First-principles data

Task: estimate the DFT-PBEsol result for Al3PAsSb in Imm2.
Answer: calculated Eg (direct) 1.094 eV

Q: What does GFN1-xTB (tight binding) give for ordered Sn0.0625Ge0.0625Si0.875 in P-42m, no. 111 (remark: without LO-TO splitting)?
A: The highest-frequency Γ mode without LO–TO splitting is 461 1/cm.

Q: What does PBE+U give for Pb3Mn2Si4O14 in P321, no. 150?
A: The largest atomic spin magnetic moment is 3.840 μ_B.

Task: estimate the DFT-PBE result for Ti5CoSb2 in I4/mcm (+1.5% biaxial strain in the (100) plane).
Answer: density of states N(E) averaged over approximately EF ± 0.4 eV 1.304 states/eV per atom, strain energy 5.165 meV atom⁻¹ and mean in-plane stress σ∥ (positive = tensile) 2.973 GPa

Task: estimate the LDA (VWN) result for Mn2Co in Fmmm.
Answer: density of states N(E) averaged over approximately EF ± 0.2 eV 2.041 states/eV per atom, average Fermi velocity 2.121 10⁵ m/s, DOS spin polarization near EF 5.99 % and largest atomic spin magnetic moment 1.441 μ_B

Q: What does PBE+D3(BJ) give for Mo3ReS8 in Pm, no. 6 (-0.8% (001) biaxial strain)?
A: The lattice parameter along the a axis is 5.419 Å, the b is 3.113 Å, the c-axis lattice parameter is 12.18 Å, the mass density is 5.969 g/cm³, the mean NN distance is 2.388 Å and the minimum first-shell distance around Mo is 2.391 Å.

Task: estimate the BLYP result for NaScZr2O6 in I-42m, no. 121 (remark: doubtful).
Answer: average electron effective mass 2.29 m₀

Q: What does bond-order (force field) give for CdTe?
A: The polycrystalline longitudinal sound velocity is 3.149 km/s, the speed of sound (shear waves, polycrystal) is 1.641 km/s and the Debye temperature from elastic constants is 168.7 K.
In the lab, it shows a longitudinal speed of sound of 3.35 km/s (zincblende), a transverse speed of sound of 1.7 km/s (zincblende, 300 K) and a Debye temperature of 163 K (sphalerite, 0 K).

Task: estimate the r2SCAN+rVV10 result for AgCuNiSn in F-43m, no. 216.
Answer: density of states N(E) averaged over approximately EF ± 0.2 eV 0.390 states/eV per atom and average Fermi velocity 8.590 10⁵ m/s

Q: What does PET-OMat-S (machine-learned potential) give for 2H delafossite CuInO2 (remark: without LO-TO splitting)?
A: The highest-frequency Γ mode without LO–TO splitting is 679 1/cm.
In experiments on CuInO2 (3-layer polytype, R-3m), the highest zone-centre phonon is 678 cm⁻¹ (powder, Raman).

Task: estimate the DFT-PBEsol result for GaVC2 in P3m1, no. 156 (uniaxial [0001] strain of +1.5%).
Answer: density of states N(E) averaged over approximately EF ± 0.2 eV 0.282 states/eV per atom, strain energy 0.651 meV atom⁻¹ and uniaxial stress σ (positive in tension) 1.173 GPa

Q: What does DFT-HSE06 give for a two-dimensional structure of Ta3VSe8 (remark: doubtful)?
A: The magnetic moment per atom is 0.06 μB per atom.

Task: estimate the DFT-PBE result for ZrNbFe4 in F-43m, no. 216.
Answer: magnetic moment per atom 0.94 μB per atom

Q: What does DFT-PBE give for Hg2BiCl in R3m, no. 160?
A: The cell volume per atom is 38.4 Å³/atom.

Task: estimate the MACE-MPA-0 (machine-learned potential) result for Ti2ZrMoSi4 in Pm, no. 6.
Answer: frequency of the lowest Γ-point optical mode (negative values denote imaginary frequencies) 120.7 1/cm

Q: What does DFT-r2SCAN give for Hg2SeTe in P3m1 (remark: without LO-TO splitting)?
A: The highest-frequency Γ mode without LO–TO splitting is 158 1/cm.